First-principles data

Formula & Symmetry & Case & Theory & Result & observed \\
\hline
TiS & P63/mmc & - & GGA-PBE & volume 14.9 Å^3/atom & volume = 15.18 Å³/atom (diffraction) \\
CrCoSeTe & P3m1 & - & MACE-MPA-0 (machine-learned potential) & volume 18.3 Å^3/atom & - \\
MgZnO2 & P3m1 & -1% uniaxial strain along [0001] & GGA-PBEsol & softest optical mode frequency at q = 0 (negative if unstable) 132.3 cm^-1 & - \\
Al6P5As & R3 & - & GFN1-xTB (tight binding) & modulus of rigidity (Hill average) 36.14 GPa; isotropic Young's modulus in the Voigt–Reuss–Hill (VRH) scheme 92.35 GPa; elastic stiffness c11 121.9 GPa; elastic stiffness c12 49.67 GPa; elastic stiffness c13 35.12 GPa; elastic stiffness c33 140.1 GPa & - \\
PbSi4Ge5 & I-4m2 & +1% biaxial strain in the (001) plane & r²SCAN & E_strain 1.995 meV atom⁻¹; average in-plane stress (σ_xx + σ_yy)/2 (tensile > 0) 1.357 GPa & - \\
Sn2HfGeN4 & Cm & +0.75% uniaxial strain along [100] & GGA-PBE & hole effective mass (harmonic mean over directions) 0.590 m_0; E_strain 0.354 meV atom⁻¹; applied uniaxial stress (σ > 0 for tension) 1.072 GPa & - \\
CrMo5N6 & P-3m1 & - & GGA-PBE & E_form -0.42 eV per atom & - \\
NaLaRu2O6 & Amm2 & +3% biaxial strain in the (001) plane, other dimensions held & GGA-PBEsol & total magnetic moment per atom 0.11 μ_B/atom & - \\
Sc2AlN3 & C2/c & +1.5% biaxial strain in the (100) plane & PET-MAD-S 1.6 (machine-learned potential) & volume 10.6 Å^3/atom & - \\
WZrS3Se & P3m1 & -1.2% biaxial strain in the (0001) plane & r2SCAN+D3(BJ) & ε_zz (z normal to the (0001) plane) 0.411 % & - \\
Zn2NI & - & 2D slab & PBE0@PBE & calculated VBM–CBM gap 2.44 eV & - \\
ordered ScGa0.5Al0.5O3 & Cm & on the lattice of In2GaAlO6 & GGA-PBE & average nearest-neighbour interatomic distance 1.928 Å; average distance from the Sc site to its first coordination shell 2.097 Å & - \\
HfPtS2Se2 & Pm & +1.5% shear strain between [010] and [100] & r2SCAN+rVV10 & calculated VBM–CBM gap 0.84 eV & - \\
SrCd2Sb2 & P-3m1 & on the lattice of SrMg2Sb2 & GGA-PBE & average nearest-neighbour interatomic distance 2.991 Å; Cd-site bond length averaged over the 4 nearest neighbours 2.926 Å & - \\
RhAl3Cu2 & P4mm & at 1.5 GPa & PET-OMat-S (machine-learned potential) & volume 14.1 Å^3/atom & - \\
TaVO5 & Pmn21 & +0.8% biaxial strain in the (010) plane & GGA-PBE & softest optical mode frequency at q = 0 (negative if unstable) 36.10 cm^-1 & - \\